BiNi (space group P63/mmc, hexagonal) (lattice parameters set to BiPd values) was studied in PBEsol, where its electronic density of states near the Fermi level (within about 0.2 eV) equals 0.729 states/eV per atom and its largest on-site spin moment equals 0.000 Bohr magnetons.
Within r²SCAN+rVV10, TaSnSe4 (space group P-3m1, trigonal) is found to have an electronic density of states near the Fermi level (within about 0.2 eV) of 0.353 states/eV per atom.
W2Ni3Co3 (space group Amm2, orthorhombic) was studied in PBE, where its electronic density of states near the Fermi level (within about 0.2 eV) equals 0.786 states/eV per atom.
CdSn2ZnO4 (space group Pmm2, orthorhombic) (at p = 9 GPa) was studied in r²SCAN+D3(BJ), where its electronic density of states near the Fermi level (within about 0.2 eV) equals 0.099 states/eV per atom.
Within PBEsol+SOC, CsCl-type ScCu is found to have an electronic density of states near the Fermi level (within about 0.2 eV) of 0.666 states/eV per atom and an average electron speed at the Fermi level of 4.952 10⁵ m/s.
Pt3Pd3GeSi2 (space group Amm2, orthorhombic) ((001) in-plane biaxial strain of -2.4%) was studied in PBEsol, where its electronic density of states near the Fermi level (within about 0.2 eV) equals 0.202 states/eV per atom, its E_strain equals 5.495 meV per atom and its average in-plane normal stress (+ tensile, − compressive) equals -2.671 GPa.
Within WC, ZrMoN2 (space group R-3m, rhombohedral) is found to have an electronic density of states near the Fermi level (within about 0.2 eV) of 0.540 states/eV per atom and an average electron speed at the Fermi level of 4.755 10⁵ m/s.
B1 yttrium monoselenide was studied in SCAN, where its electronic density of states near the Fermi level (within about 0.2 eV) equals 0.483 states/eV per atom and its average electron speed at the Fermi level equals 8.781 10⁵ m/s.
NiAs-type molybdenum mononitride (-1.5% strain applied along the [1-100] axis) was studied in PBE, where its electronic density of states near the Fermi level (within about 0.2 eV) equals 0.478 states/eV per atom, its average electron speed at the Fermi level equals 6.843 10⁵ m/s, its E_strain equals 3.493 meV per atom and its σ_uniaxial (tensile > 0) equals -7.281 GPa.
A sheet of WReSSe3 (isotropic in-plane strain of +1.5%) was studied in PBEsol, where its electronic density of states near the Fermi level (within about 0.2 eV) equals 0.451 states/eV per atom, its E_strain equals 4.667 meV per atom and its avg. in-plane σ_2D (tension > 0) equals 1.676 N/m.
Within LAK, Mn3Fe3GaSi (space group R3m, rhombohedral) (+1.5% strain applied along the [0001] axis) is found to have an electronic density of states near the Fermi level (within about 0.2 eV) of 0.567 states/eV per atom, a spin polarisation in the vicinity of the Fermi level of -26.10 % and a largest on-site spin moment of 3.190 Bohr magnetons.
Within LDA, Hf3ZrCN3 (space group R3m, rhombohedral) (+1% strain applied along the [0001] axis) is found to have an electronic density of states near the Fermi level (within about 0.2 eV) of 0.274 states/eV per atom, an E_strain of 1.412 meV per atom and a σ_uniaxial (tensile > 0) of 3.890 GPa.
Within PBEsol, a sheet of SnReS2Se2 is found to have an electronic density of states near the Fermi level (within about 0.2 eV) of 0.229 states/eV per atom.
Within PBEsol, α-iron (-3.6% uniaxial deformation along [001], cell otherwise fixed) is found to have an electronic density of states near the Fermi level (within about 0.2 eV) of 0.947 states/eV per atom, an average electron speed at the Fermi level of 4.264 10⁵ m/s, a spin polarisation in the vicinity of the Fermi level of 40.65 %, a largest on-site spin moment of 2.029 Bohr magnetons, an E_strain of 15.89 meV per atom and a σ_uniaxial (tensile > 0) of -13.17 GPa. When unstrained Fe (bcc, Im-3m) is measured, the ordered moment is 2.2 μB (for Fe, 0 K, neutron diffraction).
Within PBEsol, Pt3NiGeSi3 (space group Pm) (+2% uniaxial strain along [100]) is found to have an electronic density of states near the Fermi level (within about 0.2 eV) of 0.276 states/eV per atom, an E_strain of 2.806 meV per atom and a σ_uniaxial (tensile > 0) of 2.994 GPa.
Within PBEsol, Fe5Co2Pt2Mn (space group P4/mmm, tetragonal) is found to have an electronic density of states near the Fermi level (within about 0.2 eV) of 0.910 states/eV per atom, a spin polarisation in the vicinity of the Fermi level of -23.89 % and a largest on-site spin moment of 2.732 Bohr magnetons.
Within PBEsol, ErNi4In (space group F-43m, cubic) (lattice parameters set to ErNi4Au values) (remark: doubtful: the run may have ended in a false, metastable or unconverged electronic or spin state) is found to have an electronic density of states near the Fermi level (within about 0.2 eV) of 3.204 states/eV per atom, a spin polarisation in the vicinity of the Fermi level of -81.55 % and a largest on-site spin moment of 2.540 Bohr magnetons.
Li4NbO4 (space group I4/m, tetragonal) was studied in LDA, where its electronic density of states near the Fermi level (within about 0.2 eV) equals 0.032 states/eV per atom.
Within r2SCAN, Ca2NbWO6 (space group P4/m, tetragonal) (at p = 8 GPa) is found to have an electronic density of states near the Fermi level (within about 0.2 eV) of 0.282 states/eV per atom.
AuBe (space group Pm-3m, cubic) was studied in TPSS, where its electronic density of states near the Fermi level (within about 0.2 eV) equals 0.235 states/eV per atom, its average electron speed at the Fermi level equals 13.27 10⁵ m/s and its ΔE (vs. P213 phase) equals 14.14 meV per atom.
Within BLYP, palladium silicide (space group Fm-3m, cubic) is found to have an electronic density of states near the Fermi level (within about 0.2 eV) of 0.613 states/eV per atom and an average electron speed at the Fermi level of 5.717 10⁵ m/s.
Within LDA, rock-salt ZrN (space group Fm-3m) is found to have an electronic density of states near the Fermi level (within about 0.2 eV) of 0.318 states/eV per atom and an average electron speed at the Fermi level of 10.58 10⁵ m/s.
Within PBE, Pt3Zn5 (space group Pmm2, orthorhombic) is found to have an electronic density of states near the Fermi level (within about 0.2 eV) of 0.329 states/eV per atom.
Within r2SCAN, C15 TaV2 (space group Fd-3m, cubic) ((001) in-plane biaxial strain of +3.6%) is found to have an electronic density of states near the Fermi level (within about 0.2 eV) of 1.117 states/eV per atom, an E_strain of 22.18 meV per atom and an average in-plane normal stress (+ tensile, − compressive) of 7.402 GPa.
ordered MnSe0.25Te0.75 (space group P-6m2, hexagonal) was studied in PBEsol (remark: not the ground state; doubtful), where its electronic density of states near the Fermi level (within about 0.2 eV) equals 0.933 states/eV per atom.
Within vdW-DF, LaAgLi (space group P-6m2, hexagonal) is found to have an electronic density of states near the Fermi level (within about 0.2 eV) of 0.967 states/eV per atom, an average electron speed at the Fermi level of 3.136 10⁵ m/s, an isotropic shear modulus μ (Hill approximation) of 13.26 GPa, a polycrystalline Young's modulus (Hill) of 35.51 GPa, a C11 of 55.61 GPa and a C12 of 33.69 GPa.
Cd2BiAsTe6 (space group P31m) was studied in BLYP, where its electronic density of states near the Fermi level (within about 0.2 eV) equals 0.588 states/eV per atom.
Ag5CuGe2 (space group Pm, monoclinic) was studied in LDA (remark: doubtful: the k-mesh, or the interpolation on it, may be too coarse), where its electronic density of states near the Fermi level (within about 0.2 eV) equals 0.261 states/eV per atom.
ordered Si2.5Ge0.5C2 (space group P3m1, trigonal) was studied in rev-vdW-DF2, where its electronic density of states near the Fermi level (within about 0.2 eV) equals 0.196 states/eV per atom.
Within GFN1-xTB (tight binding), copper(II) bromide (space group P4/mmm, tetragonal) is found to have an electronic density of states near the Fermi level (within about 0.2 eV) of 0.507 states/eV per atom, an average electron speed at the Fermi level of 4.109 10⁵ m/s, a C11 of 152.0 GPa, a C12 of 46.25 GPa, a C13 of 1.65 GPa and a C33 of 21.36 GPa.
Within LDA, CaMnSi (space group P4/nmm, tetragonal) (-0.75% strain applied along the [001] axis) is found to have an electronic density of states near the Fermi level (within about 0.2 eV) of 0.768 states/eV per atom, a spin polarisation in the vicinity of the Fermi level of -5.43 % and a largest on-site spin moment of 1.870 Bohr magnetons. Experiment gives unstrained CaMnSi (P4/nmm) an ordered moment of 3.27 μB (powder, for Mn, neutron diffraction).
WVO4 (space group Cmmm) was studied in PBE, where its electronic density of states near the Fermi level (within about 0.2 eV) equals 0.444 states/eV per atom, its spin polarisation in the vicinity of the Fermi level equals 60.23 % and its largest on-site spin moment equals 1.678 Bohr magnetons.